Simulation summary

With HSE06, we obtain for Rb2In2(Te4O10)(TeO3)2 (P-1) a calculated least direct gap of 4.47 eV. Calculations on BaMnO3 (P63mc) with revPBE (remark: in its own antiferromagnetic order) yield a magnetic moment of 0.00 μB per atom. With r²SCAN, we obtain for chalcopyrite CuInTe2 a volume of 30.3 Å³ per atom. In the lab, it shows a volume of 29.33 Å³/atom (diffraction). With PBEsol, at 300 K with vibrations, on the crystal relaxed again in that, we obtain for AlB2-type TiB2 (P6/mmm) a volume of 8.5 Å³ per atom. In the lab, TiB2 (P6/mmm) shows a volume of 8.55 Å³/atom (diffraction). With optB86b-vdW, we obtain for RbPb2Cl5 (P21/c) a formation energy of -1.59 eV per atom. With r²SCAN+D4, we obtain for M'-YTaO4 (P2/c) a lattice constant a of 5.107 Å, a lattice constant b of 5.440 Å, a lattice constant c of 5.296 Å and a cell angle β of 96.43 degrees. When it is measured, a = 5.108 Å (powder XRD, on the paper's own axes). Calculations on CdSb (Pbca) with PBE0 yield a volume of 29.3 Å³ per atom. In experiments on CdSb (Pbca), the volume is 28.46 Å³/atom (diffraction). Calculations on EuCdGeS4 (Ama2) with vdW-DF-cx yield a spin moment of Eu of 6.72 μB. Calculations on gamma-InSe (R3m) with vdW-DF2 yield a formation energy of -0.52 eV per atom. When InSe (R3m) is measured, the formation enthalpy is -118 kJ/mol, or -0.6115 eV/atom (rhombohedral, 298 K). With optB86b-vdW, we obtain for CsCl-type TlBr (remark: without LO-TO splitting) a highest zone-center phonon of 44 cm⁻¹. Measurements on it find a zone-centre TO phonon of 43 cm⁻¹ (infrared reflectivity oscillator fit). With BEEF-vdW, we obtain for Fe2MnSi (Fm-3m) (remark: in its own antiferromagnetic order) a magnetic moment of 0.00 μB per atom. When it is measured, the saturation moment per atom is 0.44 μB (L2_1). Calculations on YbCd6 (I23) with r²SCAN0 yield a lattice constant a of 15.647 Å. As measured, YbCd6 (I23) has a = 15.638 Å (diffraction). Calculations on Na3MoO4Cl (P4/nmm) with r²SCAN yield a lattice constant a of 7.472 Å and a lattice constant c of 5.320 Å. In experiments on it, a = 7.494, c = 5.341 Å (296 K, diffraction). With revPBE, we obtain for brucite Mg(OH)2 (P-3m1) a calculated band gap of 3.54 eV. With HSE06, we obtain for β-Ga2O3 a calculated band gap of 4.17 eV. In experiments on it, the band gap is 4.8 eV (β, 298 K). Calculations on KAg11V4O16 (Pbca) with RPBE (remark: it relaxed far from the starting structure) yield a lattice constant a of 10.774 Å, a lattice constant b of 21.351 Å and a lattice constant c of 11.127 Å. With QSGW, we obtain for alpha-BaZn2As2 (structure from r2SCAN relaxation) a calculated band gap of 1.15 eV. Experiment gives BaZn2As2 (tetragonal ThCr2Si2-type (beta), I4/mmm) a band gap of 0.23 eV (ceramic, four-probe dc conductivity). Calculations on rock-salt SrO (Fm-3m) with SCAN yield a lattice constant a of 5.142 Å. In the lab, it shows a = 5.15 Å (rock salt). With r²SCAN+D4, under hydrostatic pressure, we obtain for 2H-SnS2 (P-3m1) a bulk modulus of 23 GPa. Experiment gives SnS2 (P-3m1) a bulk modulus of 27.9 GPa. Calculations on ZnBr2 (I41/acd) with r²SCAN yield a formation energy of -1.04 eV per atom. In the lab, ZnBr2 (I41/acd) shows a formation enthalpy of -328 kJ/mol, or -1.13 eV/atom (298 K). With r²SCAN0, we obtain for CsCl-type LaAg a formation energy of -0.29 eV per atom. Calculations on NaBrO3 (P213) with PBE yield a static dielectric constant of 6.4. In experiments on NaBrO3 (P213), the static permittivity is 5.7 (298 K, unclamped, at 1 kHz). With revTPSS, we obtain for D88 Ti5Si3 a lattice constant a of 7.418 Å and a lattice constant c of 5.077 Å. Experiment gives it a = 7.475, c = 5.162 Å (D8_8). With PBE, we obtain for TlBiTe2 (R-3m) a formation energy of -0.31 eV per atom.